Simulation summary

According to PBEsol, AsK3P2 [No. 15] (uniaxial strain ε = -0.8% along [100]) has a maximum distance from K to its first-shell neighbors of 3.617 Å and an average transverse strain of 0.551 %. At the HSE06 level, Mn4NbW [No. 164] (+3% equibiaxial strain in (0001)) shows a calculated band gap of 0.00 eV. At the CHGNet 0.3.0 (machine-learned potential) level, zirconium dodecaboride (ZrB12) [No. 225] (biaxially strained by +2.4% in the (111) plane, cell otherwise fixed) shows a strain energy of 11.28 meV/atom and a mean in-plane stress (negative in compression) of 8.188 GPa. At the LDA level, PtTa2Te6 [C2/m] (remark: doubtful: it includes the strain energy of another functional's geometry) shows a formation enthalpy of -0.36 eV/atom. According to SCAN, FePt6Ni [P4/mmm] (remark: doubtful) has an electron spin polarization in an energy window around EF of -14.41 %. According to PBE0@PBE, AuCl3 [P21/c] (at 2 GPa) has a calculated band gap of 3.05 eV. At the HSE06 level, AlLaSe2 [No. 8] (under 1.5 GPa pressure) shows an atomic volume of 24.1 A^3/atom. At the PET-OMat-S (machine-learned potential) level, La3Mg3NiPd2 [No. 189] shows a single-crystal elastic constant C44 of 28.32 GPa, a νH of 0.349, a polycrystalline P-wave velocity of 3.712 km s⁻¹, a transverse acoustic velocity vT in polycrystalline form of 1.786 km s⁻¹ and a Debye temperature (elastic) of 208.3 K. At the OFR2 level, Ta3W13 [No. 38] (uniaxial strain ε = +2% along [010]) shows a calculated band gap of 0.00 eV. Experimentally, Nb5Si3 (P63/mcm) has a density of 7.05 g/cm³ (hexagonal, stabilized by carbon, nitrogen and boron) and a = 7.536, c = 5.248 Å (γ, Mn5Si3 type (D88)). At the r²SCAN level, hexagonal pentaniobium trisilicide shows a density of 7.035 g/cc, an average nearest-neighbor distance of 2.608 Å, a unit-cell edge length a of 7.552 Å, a c-axis length of 5.246 Å and a mean first-shell distance at the Nb site of 2.946 Å. According to HSE06, Co2Ni2RuSi10 [No. 160] (under 6 GPa pressure) has a density of states within about 0.4 eV of the Fermi energy of 0.204 states/eV per atom. According to r²SCAN, Ba2InLi6 [No. 164] has an atomic volume of 29.0 A^3/atom. At the HSE06 level, PbCl2F [I4/mmm] shows a calculated band gap of 1.61 eV. At the SCAN+rVV10 level, Cs4CuKO2S [No. 123] (remark: doubtful) shows a directionally averaged hole effective mass (harmonic mean) of 2.091 m₀. According to HSE06, BeCdPb2S4 [No. 156] has an atomic volume of 26.3 A^3/atom. According to PET-OMat-S (machine-learned potential), AgAl2NaTe4 [No. 82] has a compression modulus of 33 GPa. At the rev-vdW-DF2 level, alpha-mercury sulfide (under +3% shear between [1-100] and [11-20]) shows a directionally averaged hole effective mass (harmonic mean) of 0.974 m₀, a strain energy of 0.990 meV/atom and a shear stress of 0.437 GPa. Measurements on unstrained NpSi (Pnma) find a volume of 21.18 Å³/atom (diffraction). According to PBEsol, NpSi [No. 11] (+3% equibiaxial strain in (100)) (remark: doubtful: this method may have relaxed the cell to another structure than the given one) has an atomic volume of 19.3 A^3/atom. According to HSE06, Hf3Mn2Ag [P4/mmm] has a compression modulus of 138 GPa. As measured, unstrained ZnO (wurtzite, P63mc) has a hole mass of 0.59 m_e (single value). According to vdW-DF3-opt1, zinc oxide (ZnO) [No. 156] (uniaxial strain ε = +2.4% along [11-20]) has a directionally averaged hole effective mass (harmonic mean) of 0.369 m₀. At the HSE06+D3(BJ) level, C4HN5 [No. 14] (biaxially strained by +2.4% in the (010) plane, cell otherwise fixed) shows a calculated minimum vertical band gap of 5.314 eV. According to LDA, Br4Rb2S [No. 139] has a calculated band gap of 1.81 eV. According to r²SCAN, GaIn2S [No. 63] (-3% equibiaxial strain in (010)) has a maximum distance from S to its first-shell neighbors of 2.908 Å and a strain perpendicular to the (010) plane of 3.250 %. At the AM05 level, Ga3InN3Sb [No. 8] (+1.2% equibiaxial strain in (001)) shows a mean in-plane stress (negative in compression) of 0.927 GPa.